La2ScInO in P4/mmm | OFR2 | mean atomic volume: 23.1 Å³ per atom
Ca2ZrO4 in Pbam | r2SCAN+D3(BJ)-ATM | harmonic average of the effective mass of holes over crystal directions: 1.741 m₀
3C-aluminum nitride, uniaxial strain ε = -1% along [110] | MEAM (force field) | mean atomic volume: 10.4 Å³ per atom [expt.: unstrained AlN (P63mc): volume = 10.43 Å³/atom (diffraction)]
NaAlSe2S in Cm, using the NaTlSe2S cell parameters | DFT-HSE06 | calculated energy gap: 1.39 eV
ScTiCu4In2 in P4/mmm | PET-OMat-S (machine-learned potential) | mean atomic volume: 15.8 Å³ per atom
TaIrGe in F-43m, +2% isotropic strain within the (110) plane | PET-MAD-S 1.6 (machine-learned potential) | strain energy: 14.30 meV atom⁻¹ | average in-plane normal stress (+ tensile, − compressive): 6.144 GPa
LaPd in Cmcm | r2SCAN+SOC | electronic density of states near the Fermi level (within about 0.2 eV): 0.750 states/eV per atom | mean magnitude of the group velocity on the Fermi surface: 5.065 10⁵ m/s
Ti2MoPt in Fm-3m | DFT-HSE06 | electronic density of states near the Fermi level (within about 0.2 eV): 0.198 states/eV per atom | mean magnitude of the group velocity on the Fermi surface: 4.167 10⁵ m/s
CsInW2O8 in P-3m1, -3% biaxial (10-10) strain at constant perpendicular cell length | DFT-HSE06 | calculated energy gap: 6.33 eV
TiNbRh4Al2 in Pmm2 | DFT-r2SCAN (remark: doubtful: the average over energy may be far from the value at the Fermi level itself, and can even change the other way) | electronic density of states near the Fermi level (within about 0.2 eV): 0.666 states/eV per atom
ordered Sn0.5Si0.5O2 in Pmn2_1 | PET-OMat-S (machine-learned potential) | orientation-averaged phonon thermal conductivity at 300 K: 11.35 W/(m·K) | orientation-averaged phonon thermal conductivity at 300 K for isotopically pure material: 11.56 W/(m·K)
BaTiMnAs2O in Pmmm | DFT-PBEsol | E_form: -1.32 eV atom⁻¹
ZnO (zinc oxide) in R3m, uniaxial strain ε = +1.5% along [0001] | DFT-HSE06 | calculated E_g (direct): 2.410 eV [expt.: unstrained ZnO (wurtzite, P63mc): band gap = 3.37 eV]
NiAs-type IrSn, at a pressure of 6 GPa | GAM | electronic density of states near the Fermi level (within about 0.2 eV): 0.380 states/eV per atom | mean magnitude of the group velocity on the Fermi surface: 7.991 10⁵ m/s
Zr3RhAl3Sn2 in P-62m | DFT-HSE06 (remark: doubtful: it includes the strain energy of another functional's geometry) | E_form: -0.66 eV atom⁻¹
Cu3Au-type Au3Li | DFT-r2SCAN | calculated energy gap: 0.00 eV
Ba3Mg3AsP2H3 in R3 | DFT-PBEsol | elastic stiffness c13: 25.87 GPa | elastic stiffness c33: 36.23 GPa | elastic stiffness c44: 38.42 GPa | Poisson's ratio (Hill): 0.219 | isotropic aggregate V_P: 4.392 km s⁻¹ | polycrystalline transverse sound velocity: 2.635 km s⁻¹
Tl2Ga2Se3Te in R3m, +2.4% biaxial (0001) strain at constant perpendicular cell length | r2SCAN+D3(BJ) (remark: without LO-TO splitting) | ω_max(Γ): 274 cm⁻¹
LaIrIn5 in P4/mmm | DFT-r2SCAN | mean atomic volume: 24.2 Å³ per atom
Ti2Nb4N3 in Cm | DFT-r2SCAN | E_form: -1.21 eV atom⁻¹
AuPbBi in F-43m, using the AuSnBi cell parameters | SCAN | electronic density of states near the Fermi level (within about 0.2 eV): 0.338 states/eV per atom | mean magnitude of the group velocity on the Fermi surface: 8.382 10⁵ m/s
VSi2 (vanadium disilicide) in Fddd, -1% isotropic strain within the (100) plane | DFT-PBEsol | electronic density of states near the Fermi level (within about 0.2 eV): 0.502 states/eV per atom | strain energy: 3.568 meV atom⁻¹ | average in-plane normal stress (+ tensile, − compressive): -4.699 GPa
YNi3Ag2 in P6/mmm | DFT-r2SCAN | electronic density of states near the Fermi level (within about 0.2 eV): 0.707 states/eV per atom
GaAl6P2As5 in R3m | DFT-r2SCAN | mean atomic volume: 22.2 Å³ per atom